First-principles data

* Mg2CdZnO4 (space group I4/mmm): DFT-PBE volume 11.0 Å³ per atom
* molybdenum trioxide (MoO₃), two-dimensional (2D) nanosheet, in-plane εxx = εyy = -0.75%: PBE+SOC ionization potential 8.11 eV
* C₂SiTi (space group P6₃mc): MACE-MPA-0 (machine-learned potential) (remark: without LO-TO splitting) highest zone-center phonon frequency 625 cm⁻¹
* C₂N₃Ta₃Zr₂ (space group I4mm): DFT-PBE density 11.39 g/cm³, mean distance to the nearest neighbour 2.220 Å, lattice constant a 3.185 Å, lattice constant c 22.75 Å, mean distance from the Ta site to its 6 nearest neighbours 2.250 Å
* EuPdIn (space group Pnma): PBE+U volume 24.9 Å³ per atom [experiment: volume = 23.71 Å³/atom (diffraction)]
* NbO₄Zr (space group P4/mmm): DFT-PBEsol density of states within about 0.2 eV of the Fermi level 0.748 states/eV per atom
* IrTe2 (space group P-3m1), +1% biaxial strain in the (0001) plane: DFT (LDA) density of states within about 0.2 eV of the Fermi level 0.598 states/eV per atom, mean Fermi velocity 5.768 10⁵ m/s
* CoIn₅NiSn (space group P4mm), pressure: 1.5 GPa: DFT-PBEsol net magnetic moment 0.06 μB per atom